Task: estimate the RPBE result for BaAlGeH (space group #156).
Answer: volume 22.6 Å³ per atom
Experiment gives BaAlGeH (P3m1) a volume of 21.32 Å³/atom (300 K, diffraction).